Crystal  Space group  Case  Functional  Volume [Å³/atom]  measured
As2Te2S  R-3m  -  vdW-DF-cx  24.9  -
Cs2MgCdCl6  P-3m1, no. 164  -  r2SCAN+rVV10  28.4  -
copper germanium sulphide  C2221, no. 20  nonmagnetic calculation  DFT-HSE06  18.6  -
La3Ru  Pnma  -  DFT-r2SCAN  31.1  -
Na2Sr(CO3)2  P1, no. 1  -  DFT-r2SCAN  13.1  -
CoCu2AgAu7O2  R3m, no. 160  -  r2SCAN+rVV10  14.5  -
LiPdAuZn  F-43m  -  DFT-r2SCAN  14.2  -
In2Se2S  Cc  -  DFT-PBEsol  27.8  -
TlBH4  Cmcm  -  DFT-r2SCAN  12.4  -
LiOH  I41/acd  -  DFT-r2SCAN  7.6  LiOH (P4/nmm): volume = 9.08 Å³/atom (diffraction)
MgHf4Se8  R-3m, no. 166  -  DFT-r2SCAN  24.2  -
AcGaSiH  P3m1  -  DFT-r2SCAN  19.0  -
NbVO5  P21/m, no. 11  -  r2SCAN+D4  13.0  -
NaYI4  P2/m, no. 10  -  vdW-DF-cx  39.1  -
KSnCl3  R3c  -  r2SCAN+rVV10  30.6  -
SrAu2Bi2  P21/m, no. 11  -  DFT-PBE  28.9  -
K2PtSe2  Immm  -  DFT-r2SCAN  27.1  -
InSbSe2  R-3m, no. 166  -  DFT-r2SCAN  27.4  -
Ca2LaN2  P-3m1, no. 164  -  DFT-r2SCAN  22.2  -
LuMgZn3  I-4m2, no. 119  -  DFT-PBE  19.0  -
1T-tantalum disulphide  -  -  r2SCAN+rVV10  19.4  TaS2 (Fmm2): volume = 35.06 Å³/atom (diffraction)
KAlSiO4  I-4  -  DFT-r2SCAN  15.2  KAlSiO4 (P63): volume = 14.32 Å³/atom (diffraction)
La2Ni2CuBi4  P4mm, no. 99  nonmagnetic calculation  r2SCAN+rVV10  24.1  -
CsTh2Se6  Immm, no. 71  -  r2SCAN+rVV10  30.6  -